Computed values

| crystal | space group | case | functional | result | experiment |
|---|---|---|---|---|---|
| Al3GaIn3P7 | R3m, #160 | - | MACE-MPA-0 (machine-learned potential) | lowest zone-centre optic mode frequency (negative when imaginary) 36.45 1/cm | - |
| Th3Si2 | P4/mbm | +2% biaxial strain in the (100) plane | PBEsol | V/N 25 Å³/atom | unstrained Th3Si2 (P4/mbm): volume = 25.50 Å³/atom (diffraction) |
| GaAlNAs | P3m1 | -1% biaxial strain in the (0001) plane | rSCAN | theoretical band gap 0.0 eV | - |
| ordered SnHf0.5Ti0.5O3 | I4mm, #107 | - | PBEsol | V/N 13 Å³/atom | - |